DFT results

| Formula | Symmetry | System | measured | Theory | Result |
|---|---|---|---|---|---|
| MgCd2Zn3O6 | C222, #21 | +1% biaxial strain in the (010) plane | - | HSE06@PBE | theoretical band gap E_g 2.03 eV |
| wurtzite BN | - | +3% biaxial strain in the (0001) plane | - | PBE | energy difference ΔE with respect to the unstrained lattice 32.25 meV per atom; average in-plane stress (tensile positive) 27.38 GPa |
| CdGe2ZnO4 | P4mm, #99 | at 3 GPa | - | rev-vdW-DF2 | atomic volume 13.4 Å³/atom |
| InB6P2Sb5 | R3m, #160 | - | - | PBEsol | density of states within about 0.4 eV of the Fermi energy 0.165 states/eV per atom |
| Ti | Fm-3m | - | Ti (fcc, Fm-3m): a = 4.116 Å (film, nanostructure, nanocrystalline, ECR plasma sputtered on NaCl, X-ray and electron diffraction); Ti (hcp, P63/mmc): density 4.506 g/cm³ (298 K) | PBE | length of lattice vector a 4.109 Å; crystallographic density D_x 4.584 g/cm3; mean nearest-neighbour (NN) spacing 2.905 Å |
| CaTiO3 | Pm-3m, #221 | on the lattice of SrTiO3 | CaTiO3 (perovskite, Pnma): transverse speed of sound 5.07 km/s (isotropic aggregate value); unstrained CaTiO3 (orthorhombic, Pnma): longitudinal speed of sound 8.84 km/s (polycrystal); unstrained CaTiO3 (perovskite, Pnma): Debye temperature 750 K (from elastic constants, from room-temperature mean sound velocity) | PET-MAD-S 1.6 (machine-learned potential) | isotropic aggregate V_P 8.759 km/s; transverse sound velocity v_t of the polycrystalline aggregate 5.162 km/s; Debye temperature from elastic wave velocities 745.6 K |
| ordered Sn0.25Si0.75O2 | Immm, #71 | - | - | PBEsol | electron effective mass m* 0.34 m_0 |
| TiPdAgSi | F-43m, #216 | - | - | PBEsol | crystallographic density D_x 8.118 g/cm3; mean nearest-neighbour (NN) spacing 2.681 Å; length of lattice vector a 6.193 Å; mean bond length between the Si site and its 8 nearest neighbours 2.681 Å |
| paraelectric LiNbO3 | R-3c, #167 | - | LiNbO3 (R3c): smallest direct gap 4.12 eV (optical absorption) | PBEsol | theoretical smallest direct gap 2.553 eV |
| In5AlN4P2 | Cm | - | - | PET-OMat-S (machine-learned potential) | lowest zone-center optical phonon frequency (negative if imaginary) 51.41 cm⁻¹ |
| ordered CGe1.5Si3.5 | Cm, #8 | - | - | r²SCAN | theoretical band gap E_g 0.00 eV |
| ordered W0.5Mo0.5Te2 | - | two-dimensional crystal, +2% biaxial strain in its plane | - | r²SCAN | CBM depth below vacuum 3.92 eV |